DFT-PBEsol gives SrSeO4 [I41/amd] an average volume per atom of 15.4 A^3/atom. Experiment gives SrSeO4 (P21/c) a volume of 14.52 Å³/atom (diffraction).

DFT-PBEsol predicts that hexagonal VIr₃ intermetallic [#194] has an average volume per atom of 13.6 A^3/atom. In experiments on VIr3 (Pm-3m), the volume is 13.83 Å³/atom (diffraction).

DFT-r2SCAN gives BaCa2Bi2 [P-3m1] an average volume per atom of 40.9 A^3/atom.

SCAN gives tetragonal K₂CdSiTe₄ [#121] an average volume per atom of 33.1 A^3/atom.

rVV10 gives trigonal TiPtS₂Se₂ [#156] an average volume per atom of 21.2 A^3/atom.

DFT-PBEsol gives trigonal CuAu₂PdIn intermetallic [#156] an average volume per atom of 17.7 A^3/atom.

DFT-HSE06 gives monoclinic ordered Hg₀.₅Zn₀.₅SnTe₂ [#12] an average volume per atom of 28.6 A^3/atom.

DFT-r2SCAN predicts that monoclinic Sn₂GeSTe₂ [#8] has an average volume per atom of 28.9 A^3/atom.